| Crystal | Space group | System | Functional | Remark | Result | expt. |
|---|---|---|---|---|---|---|
| Cr5Te8 | P-3m1 | - | hybrid DFT (HSE06) | - | maximum site-projected spin moment 3.555 μ_B | - |
| MgTm | Pm-3m | - | DFT-PBE | - | maximum site-projected spin moment 1.288 μ_B | - |
| AlFe2Mn | R-3m | biaxial ε∥ = +2%, (11-20) plane | DFT (LDA) | - | maximum site-projected spin moment 2.020 μ_B; average in-plane normal stress (+ tensile, − compressive) 9.334 GPa | - |
| manganese monosulfide | R-3m | -3.6% biaxial (0001) strain at constant perpendicular cell length | PBE+U | - | maximum site-projected spin moment 4.434 μ_B | unstrained MnS (α, Fm-3m): ordered moment 5 μB (for Mn, 4.2 K) |
| ordered CrI0.5Br2.5 | - | atomically thin sheet, in-plane strain: +2%, biaxial | r2SCAN+rVV10 | - | maximum site-projected spin moment 2.844 μ_B | - |
| ZrMoTi2O8 | C222 | - | DFT-PBE | doubtful | maximum site-projected spin moment 1.309 μ_B | - |
| Cr2SbTe | P-6m2 | -1.2% biaxial strain in the (0001) plane | hybrid DFT (HSE06) | - | maximum site-projected spin moment 3.750 μ_B | - |
| Mn3S2Se | I-4m2 | in the ferromagnetic phase | DFT (LDA) | - | maximum site-projected spin moment 3.977 μ_B | - |
| K2NiF4-type dipotassium manganese tetrafluoride | - | - | r2SCAN+rVV10 | - | maximum site-projected spin moment 4.567 μ_B | ordered moment 4.54 μB (K2NiF4 type, single crystal, for Mn, 4.2 K, neutron scattering) |
| HfVO4 | Pc | -1% biaxial strain in the (001) plane | DFT (r2SCAN) | - | maximum site-projected spin moment 1.008 μ_B; E(ε) − E(0) 2.827 meV per atom; average in-plane normal stress (+ tensile, − compressive) -4.037 GPa | - |
| Sc4Co4Ge5Si2 | I4/mmm | - | DFT-PBE | - | maximum site-projected spin moment 0.000 μ_B | - |
| Mn3Ta4O13 | Cm | - | PBE+U | - | maximum site-projected spin moment 4.590 μ_B | - |
| Fe6TeSe5 | R3 | under an applied pressure of 8 GPa | RPBE | - | maximum site-projected spin moment 2.490 μ_B | - |
| ferrous sulphate | Cmcm | - | DFT (r2SCAN) | - | maximum site-projected spin moment 3.401 μ_B | ordered moment 4.1 μB (CrVO4 type, for Fe) |
| ZrNi3K2F12 | R-3m | - | PBE+U | - | maximum site-projected spin moment 1.840 μ_B | - |
| H4CoO2BrCl | Cm | in the ferromagnetic phase | TPSS | - | maximum site-projected spin moment 2.587 μ_B | - |
| Mn4B6O15 | P1 | - | PBE+U | - | maximum site-projected spin moment 3.910 μ_B | - |
| silver chromium diselenide | R3m | biaxial ε∥ = +3%, (11-20) plane | DFT-PBE | - | maximum site-projected spin moment 2.816 μ_B; E(ε) − E(0) 13.12 meV per atom; average in-plane normal stress (+ tensile, − compressive) 3.250 GPa | unstrained AgCrSe2 (layered R3m, ordered Ag): ordered moment 2.58 μB (for Cr, 1.5 K, neutron powder diffraction) |
| rhombohedral iron trifluoride | - | strained +3.38% in shear between [11-20] and [1-100] | DFT (r2SCAN) | - | maximum site-projected spin moment 4.211 μ_B; E(ε) − E(0) 2.108 meV per atom; τ 1.585 GPa | unstrained FeF3 (rhombohedral, R-3c): ordered moment 4.45 μB (for Fe, neutron diffraction) |
| TaCoSr3O7 | Aea2 | - | PBE+U | - | maximum site-projected spin moment 2.940 μ_B | - |
| ordered NaMnAs0.5Sb0.5 | P4mm | - | RPBE | - | maximum site-projected spin moment 3.437 μ_B | - |
| Zn4Mn3Cr | P4/mmm | - | DFT-PBE | not the ground state | maximum site-projected spin moment 2.897 μ_B | - |
| AlFeZnO4 | Imma | - | PBE+U | - | maximum site-projected spin moment 4.300 μ_B | - |
| Ni4CaB | P6/mmm | - | DFT-PBE | - | maximum site-projected spin moment 0.000 μ_B | - |